With DFT-HSE06, we obtain for ZrTaSi2 [Pmc21] a calculated bandgap of 0.00 eV. In experiments on Bi2Se2Te (R-3m), the volume is 29.43 Å³/atom (diffraction). Calculations on skippenite (Bi$_2$Se$_2$Te) with DFT (LDA) yield a volume of 29.0 A^3/atom. With DFT-r2SCAN, we obtain for ordered Sr$_{2.5}$Ca$_{0.5}$Ag$_2$In [No. 12] a softest optical mode frequency at q = 0 (negative if unstable) of -36.39 1/cm. Calculations on ordered In$_{0.5}$Al$_{0.5}$P$_{0.25}$Sb$_{0.75}$ [No. 115] with DFT-HSE06 yield a calculated E$_g$^dir of 1.081 eV, an orientationally averaged effective hole mass (harmonic average) of 0.164 mₑ, a Voigt–Reuss–Hill shear modulus of 30.64 GPa, a Young's modulus (Voigt–Reuss–Hill average) of 77.64 GPa, a c$_{11}$ of 102.3 GPa and a c$_{12}$ of 22.79 GPa. Calculations on Rb$_2$BiSbO$_4$ [No. 5] (uniaxial [100] strain of -1.5%) with DFT-r2SCAN yield a lattice parameter a of 7.952 Å, a cell length b of 8.792 Å, a length of lattice vector c of 5.781 Å, a density ρ of 5.567 g/cm³, an average nearest-neighbor distance ⟨d$_{NN}$⟩ of 2.226 Å and a shortest Bi–X distance (X in the first shell) of 2.084 Å. With OFR2, we obtain for Y$_4$InZn [No. 123] a formation energy from the elements of -0.31 eV atom⁻¹. Calculations on Cd4SeTe3 [P4/mmm] with DFT-HSE06 yield a volume of 26.9 A^3/atom. Experimentally, Ba3Zn2As4 (C2/m) has a volume of 28.08 Å³/atom (296 K, diffraction). Calculations on Ba$_3$Zn$_2$As$_4$ [No. 12] with DFT-r2SCAN yield a volume of 28.2 A^3/atom. Calculations on PtPd2 [P-3m1] with HSE12 yield a density of electronic states g(E) within roughly 0.4 eV on either side of the Fermi level of 1.084 states/eV per atom. Calculations on Sc3Ag2Zn [P4/mmm] with MACE-MPA-0 (machine-learned potential) yield a formation energy from the elements of -0.32 eV atom⁻¹. Calculations on ScAuF$_4$ [No. 123] with DFT-PBEsol (remark: doubtful) yield an orientationally averaged effective hole mass (harmonic average) of 3.842 mₑ. Calculations on SrIrGe$_3$ [No. 107] with DFT-r2SCAN yield a volume of 20.3 A^3/atom. With DFT-r2SCAN, we obtain for Cr$_3$W$_5$ [No. 229] a density of electronic states g(E) within roughly 0.2 eV on either side of the Fermi level of 0.484 states/eV per atom. Calculations on Mn$_2$IrB$_2$ [No. 65] with r2SCAN+rVV10 yield a volume of 10.0 A^3/atom. With HSE06+D3(BJ), we obtain for ordered Hf$_{0.5}$Ti$_{0.5}$SeTe [No. 164] (remark: without LO-TO splitting) a highest Γ-point phonon frequency of 310 1/cm. Calculations on IrRuCu$_2$Al$_4$ [No. 35] with DFT-r2SCAN yield a calculated bandgap of 0.00 eV. Calculations on Y$_2$S$_2$Te [No. 164] with PET-OMat-S (machine-learned potential) yield a Voigt–Reuss–Hill shear modulus of 21.75 GPa, a Young's modulus (Voigt–Reuss–Hill average) of 58.10 GPa, a c$_{11}$ of 84.95 GPa, a c$_{12}$ of 51.91 GPa, a c$_{13}$ of 43.19 GPa and a c$_{33}$ of 84.31 GPa. Calculations on CaLa$_2$CoNi [No. 6] with vdW-DF-cx (remark: doubtful: it includes the strain energy of another functional's geometry) yield an alloy formation enthalpy from the Cmmm parent compounds CaLa$_2$Ni$_2$ and CaLa$_2$Co$_2$ of -6.100 meV per atom. Calculations on ordered Zr$_{0.5}$Ti$_{0.5}$N [No. 187] with DFT-r2SCAN yield a ρλ figure of merit for basal-plane transport of 24.29 10⁻¹⁶ Ω m² and a ρλ along the c-axis of 8.107 10⁻¹⁶ Ω m². Calculations on Sc$_2$TiN [No. 71] (lattice parameters set to Sc$_2$ZrN values) with DFT-HSE06 yield a density of electronic states g(E) within roughly 0.2 eV on either side of the Fermi level of 0.476 states/eV per atom and an average Fermi velocity of 3.663 10⁵ m/s. With MACE-MPA-0+D3(BJ) (machine-learned potential), we obtain for GeCu2O4 [C2/c] a softest optical mode frequency at q = 0 (negative if unstable) of 102.2 1/cm. Calculations on Al3PSb2 [I-4m2] (at 3 GPa) with HSE12s yield a calculated bandgap of 1.43 eV. With HSE06@PBE, we obtain for Na3As-type lithium phosphide (at 9 GPa) a calculated bandgap of 1.05 eV. Calculations on TaMo$_3$CN [No. 8] with PET-OMat-S (machine-learned potential) (remark: without LO-TO splitting) yield a highest Γ-point phonon frequency of 643 1/cm.